| formula | space group | system | method | computed band gap [eV] | experiment |
|---|---|---|---|---|---|
| monoclinic RbNa(IO3)2 | P21/c | - | DFT-HSE06 | 5.31 | - |
| orthorhombic RbNaNb2O6 | Amm2 | - | DD-r2SCANH with spin-orbit coupling | 4.29 | - |
| In4S5 | Pm | - | DFT-HSE06 | 2.40 | In4S5 (phase not stated): band gap = 0.9 eV (single crystal, 293 K, p-type, from half-maximum of long-wavelength photoresponse edge, photoconductivity spectral edge) |
| orthorhombic SrMgH2F2 | Cmc21 | - | DFT-HSE06 | 4.82 | - |
| monoclinic KAgMgTe2 | P2/m | - | DFT-HSE06 | 2.32 | - |
| triclinic KAlAs2O7 | P-1 | - | r2SCAN+rVV10 | 4.21 | - |
| rhombohedral KLiBr2 | R-3m | - | DFT-HSE06 | 5.67 | - |
| monoclinic NiCr2Se2S2 | C2/m | - | DFT-r2SCAN | 0.44 | - |
| InSnSe | R-3m | - | DFT-HSE06 | 0.00 | - |
| rhombohedral NaInBr3 | R-3 | - | DFT-HSE06 | 2.79 | - |
| LaSBr | Pnma | - | DFT-HSE06 | 3.65 | - |
| trigonal SrGaGeH | P3m1 | - | DFT-HSE06 | 1.02 | - |
| orthorhombic SrLa2Ti3O10 | Cmcm | - | DFT-HSE06 | 3.65 | SrLa2Ti3O10 (C222): band gap = 3.14 eV (powder, diffuse reflectance) |
| orthorhombic Rb2SnO2 | P212121 | - | DFT-HSE06 | 3.08 | - |
| trigonal MgHfWO6 | P312 | - | DFT-r2SCAN | 3.22 | - |
| rhombohedral Cs3Au3As2 | R-3m | - | DFT-HSE06 | 1.86 | - |
| BaSnGe3O9 | P-6c2 | - | DFT-HSE06 | 4.94 | - |
| tetragonal RbBrF4 | I4/mcm | - | DFT-HSE06 | 5.16 | - |
| CuInSn2P4 | I-4 | - | DFT-HSE06 | 0.97 | - |
| monoclinic RbGeH3 | P21/m | - | DFT-r2SCAN | 2.71 | - |
| ferroelectric KH2PO4 | - | - | DFT-HSE06 | 7.42 | KH2PO4 (I-42d): band gap = 7.0 eV (298 K) |
| LiMgSCl | Pmn21 | - | DFT-HSE06 | 4.96 | - |
| triclinic NaI3Br3 | P1 | start: r²SCAN | GW (G0W0 from r2SCAN) | 2.60 | - |
| cubic Rb2PbHgBr6 | Fm-3m | - | r2SCAN+rVV10 | 1.00 | - |